DFT results

[r²SCAN] MgAl10O16 (space group #8): cell volume per atom = 9.3 Å³ per atom
[HSE] CdZn3S4 (space group #215): cell volume per atom = 21.3 Å³ per atom
[at 0 K, r2SCAN] Li2SrSiSe4 (space group #121): largest clamped electro-optic coefficient = 1.49 pm/V, maximum clamped n³r/ε (ε along the applied field) = 1.69 pm/V, clamped (n³r)_max = 16.4 pm/V
[r2SCAN+rVV10] Pt4SeS3 (space group #115): total magnetic moment per atom = 0.00 μB/atom
[G0W0@r2SCAN, with spin-orbit coupling where it matters, averaged at 300 K, over all directions] silver orthosilicate (Ag4SiO4) (space group #86): G0W0 avg. electron mass m* = 0.802 m_0
[r²SCAN] pentaniobium trisilicide (Nb5Si3) (space group #193), (10-11) facet: γ_surf = 2.35 J m-2
[r²SCAN] Ag2CdGeSe4 (space group #33): density ρ = 5.62 g/cm^3, formation energy ΔEcp relative to the most competing phases = -4 meV atom⁻¹, energy of cohesion = 2.98 eV atom⁻¹
[r²SCAN] MgIrO4 (space group P2/c), (110) surface: γ_surf = 0.92 J m-2
[r2SCAN+U+rVV10] FeVMoO7 (space group #2): cell volume per atom = 14.1 Å³ per atom [measured: volume 14.30 Å³/atom (153 K, diffraction)]
[r²SCAN] Sc3CBi (space group #221): density ρ = 6.23 g/cm^3, formation energy ΔEcp relative to the most competing phases = -6 meV atom⁻¹, energy of cohesion = 5.16 eV atom⁻¹, electronic density of states at the Fermi level N(EF) = 0.63 per eV per atom
[r²SCAN] SnSb4O12 (space group #60): density ρ = 4.86 g/cm^3, formation energy ΔEcp relative to the most competing phases = 198 meV atom⁻¹, energy of cohesion = 4.09 eV atom⁻¹
[B3LYP] Zn2HfO4 (space group #91): high-frequency dielectric constant = 3.88, min ω_opt(Γ) = 56 cm⁻¹, highest zone-centre phonon wavenumber with the longitudinal-optical (LO) correction = 678 cm⁻¹
[HSEsol] thortveitite-type In2Ge2O7 (space group C2/m): cell volume per atom = 12.7 Å³ per atom [measured: volume 12.54 Å³/atom (diffraction)]
[Boltzmann equation in r2SCAN] Cd2ZnO3 (space group #44): ratio of maximum to minimum directional lattice thermal conductivity at 300 K from the Boltzmann transport equation with the r2SCAN functional = 1.36, lattice thermal conductivity along the least conductive direction at 300 K (BTE, r2SCAN) = 9.03 W/(m K), average frequency-normalised phonon broadening at 300 K at the r2SCAN level = 1.3 %, average lattice thermal conductivity at 300 K from the Boltzmann transport equation with r2SCAN = 10.42 W/(m K)
[r²SCAN] ZrIrSn (space group #190), no spin: density ρ = 11.59 g/cm^3, energy of cohesion = 6.19 eV atom⁻¹, electronic density of states at the Fermi level N(EF) = 0.422 per eV per atom
[r²SCAN] ThRhCd2 (space group #63): density ρ = 10.52 g/cm^3, formation energy ΔEcp relative to the most competing phases = 6 meV atom⁻¹, energy of cohesion = 3.92 eV atom⁻¹, electronic density of states at the Fermi level N(EF) = 0.34 per eV per atom
[Boltzmann equation in the hybrid HSE06, with O's mass set to 64] sinoite (disilicon dinitride oxide), temperature: 300, mass of: O, mass: 64.0: average κL at 300 K (HSE06 BTE, one element's mass modified) = 75.38 W/(m K), largest principal value of the HSE06 BTE lattice thermal conductivity tensor at 300 K after mass substitution on one element = 84.52 W/(m K), lattice thermal conductivity along the least conductive direction at 300 K (BTE, HSE06, atomic mass of one element changed) = 61.32 W/(m K), κL,max/κL,min at 300 K (HSE06 phonon BTE, mass of one element altered) = 1.38, directionally averaged lattice thermal conductivity of the isotopically pure crystal at 300 K from the Boltzmann transport equation using HSE06, with an altered atomic mass for one element = 77.14 W/(m K), mean relative phonon linewidth at 300 K (BTE, HSE06, one element's mass changed) = 0.30 %
[r2SCAN+rVV10] HfTi2N4 (space group #63): density ρ = 7.67 g/cm^3, formation energy ΔEcp relative to the most competing phases = 19 meV atom⁻¹, energy of cohesion = 6.92 eV atom⁻¹, electronic density of states at the Fermi level N(EF) = 0.06 per eV per atom
[HSE] Ba5SrO6 (space group C2/m): heat of formation = -2.58 eV atom⁻¹
[perturbation theory (r2SCAN)] Ag2GaBS4 (space group #82): electronic contribution to the dielectric constant as entered in AMSET = 6.7
[r²SCAN] CALYO (CaYAlO4) (space group #107): modulus of rigidity = 116 GPa, Young's modulus = 287 GPa
[r²SCAN] Sc2Co2Al (space group Immm): cell volume per atom = 15.8 Å³ per atom
[GGA-PBEsol] RbAu3Sn4 (space group #123): resistivity of a square wire of width 8 nm at 300 K = 33.9 μΩ·cm
[r²SCAN] Sr2NdTaO6 (space group #14): cell volume per atom = 14.8 Å³ per atom [measured: volume 14.67 Å³/atom (diffraction)]